First-principles data

ZnAuMgBa(11-20) surface (space group No. 160), 9.4 Å thick film; HSE12s+SOC; calculated band gap Eg 0.00 eV
AlMo4S8 (space group No. 119); DFT-r2SCAN; length of lattice vector a 6.931 Å; c-axis length 9.749 Å; density 4.731 g/cc; average nearest-neighbor distance ⟨dNN⟩ 2.305 Å; minimum distance between any two atoms 2.271 Å
Ga3NPSb (space group No. 5), Te(Sb), substituted fraction x = 1/5; HISS; electronic density of states near the Fermi level (within about 0.4 eV) 0.105 states/eV per atom
Ga5Ag2Mg (space group No. 55), Zn(Ga) (site 2 of 3), substituted fraction x = 1/20; GAM (remark: doubtful: it includes the strain energy of another functional's geometry); substitution energy 0.48 eV
CuAsO2 (space group P-1), sheet, 3 layers; LDA+U; hole effective mass mh* harmonically averaged over directions 1.172 m0
SrTa4O11 (space group P6322), Hf substituting for Ta (site 2 of 2), 1 in 8; DFT-HSE06; length of lattice vector a 6.331 Å; c-axis length 12.33 Å; mean dopant–neighbour distance over the 6 closest atoms 2.082 Å; relative change in volume per atom 2.103 %
CoRb2Se2 (space group No. 72), Co(i)^{0}, 30-atom supercell, elemental reference states; DFT-PBEsol (remark: not the ground state); E_form 1.60 eV
Rh5Sc2B2Si (space group No. 127), C(B), substituted fraction x = 1/8; DFT-HSE06; substitution energy 2.34 eV
ScFeIrRh (space group F-43m), neutral Ir vacancy, 32-atom cell; DFT-r2SCAN; electronic density of states near the Fermi level (within about 0.4 eV) 0.581 states/eV per atom; electron spin polarization in an energy window around EF -48.72 %; net spin magnetic moment per cell 35.34 μB; maximum spin magnetic moment on a single atom 3.480 μB
ordered BaHf0.5Zr0.5O3 (space group No. 225); PBE0@PBE; calculated largest energy gap near the Fermi level 5.878 eV; calculated electronic gap between occupied and empty levels 5.878 eV
BiLaCa2O6(11-20) surface (space group No. 148), 9.0 Å thick film; PBEsol+D3(BJ); CBM depth below vacuum 3.70 eV
Rh9Sc2La(100) surface (space group No. 12), 4.2 Å thick film; DFT-PBEsol; surface energy per unit area 2.13 J/m^2
IrZrP (space group No. 62); GAM (remark: doubtful: it includes the strain energy of another functional's geometry); formation enthalpy -1.06 eV per atom
InSbO3 (space group No. 148), sheet, 2-layer slab; HSEsol; calculated band gap Eg 4.24 eV
CuNiLaCa(110) surface (space group No. 38), 8.5 Å thick film; PET-OMat-S (machine-learned potential); surface energy per unit area 0.70 J/m^2
CoRu3WSi5 (space group No. 99); DFT-PBEsol; mean atomic volume 12.3 Å³/atom
AuNb3 (space group No. 223), Y(Nb), substituted fraction x = 1/24; DFT-HSE06; substitution energy 0.21 eV
In2Sc3Y3N8 (space group No. 10), V(In)^{0} (site 2 of 2), 32-atom supercell; MS0; net spin magnetic moment per cell 3.002 μB; maximum spin magnetic moment on a single atom 0.314 μB
Sc3GeN2 (space group No. 194), O(N), substituted fraction x = 1/12; DFT-PBEsol; electronic density of states near the Fermi level (within about 0.4 eV) 0.234 states/eV per atom
SnPtRuSc(100) surface (space group No. 119), 8.6 Å thick film; r2SCAN+SOC; E_vac − EF 3.98 eV
Hf6C3N2O (space group No. 12); DFT-PBEsol; wavenumber of the lowest-lying optical phonon at the Brillouin zone centre (negative if imaginary) 111.8 1/cm
Ca2PdAu, (110) film, about 10 Å thick, with Mg for the outermost Ca; optB88-vdW (remark: doubtful); electronic density of states near the Fermi level (within about 0.2 eV) 0.396 states/eV per atom
Pd2LaSbP(100) surface (space group No. 129), 4.5 Å thick film; PET-OMat-S (machine-learned potential); surface energy per unit area 0.72 J/m^2
InSnRbCl6(11-20) surface (space group No. 149), 14.1 Å thick film; HISS; calculated band gap Eg 4.65 eV
Na2Ba2UO2S4 (space group P-1), Cd substituting for Na, 25% Cd; r2SCANh; net spin magnetic moment per cell 1 μB; maximum spin magnetic moment on a single atom 1.103 μB
AlBaBO3F2 (space group No. 176), V(Al)^{0}, 48-atom supercell; DFT-HSE06; calculated largest energy gap near the Fermi level 5.266 eV; calculated electronic gap between occupied and empty levels 2.217 eV; net spin magnetic moment per cell 3 μB; maximum spin magnetic moment on a single atom 0.588 μB; vs observed: undoped AlBaBO3F2 (P-62c): optical gap 7.52 eV (UV absorption edge)
ordered Sn0.5Ge0.25Si0.25 (space group No. 6), Al(Sn) (site 4 of 6), substituted fraction x = 1/12; DFT-r2SCAN; length of lattice vector a 7.373 Å; length of lattice vector b 4.240 Å; c-axis length 10.55 Å; mean dopant–neighbour distance over the 4 closest atoms 2.568 Å; relative change in volume per atom -1.762 %
Ti3NbO8 (space group No. 12), O(i)^{0}, 36-atom supercell, elemental reference states; MACE-MPA-0 (machine-learned potential); E_form -1.12 eV
Bi2ZnBa2 (space group No. 15), Hg(Zn), substituted fraction x = 1/6; optB88-vdW (remark: doubtful: it includes the strain energy of another functional's geometry); substitution energy 0.31 eV
V3Ta4C7 (space group No. 166), P(C) (site 4 of 4), 14.3% P-doped; rev-vdW-DF2; electronic density of states near the Fermi level (within about 0.4 eV) 0.502 states/eV per atom
Rb2GeClBr3 (space group No. 71), V(Cl)^{0}, 35-atom supercell; DFT-HSE06; net spin magnetic moment per cell 1 μB; maximum spin magnetic moment on a single atom 0.135 μB
Al5BN3As3 (space group No. 156), Te(As) (site 3 of 3), substituted fraction x = 1/12; mBEEF (remark: doubtful: it includes the strain energy of another functional's geometry); substitution energy 1.58 eV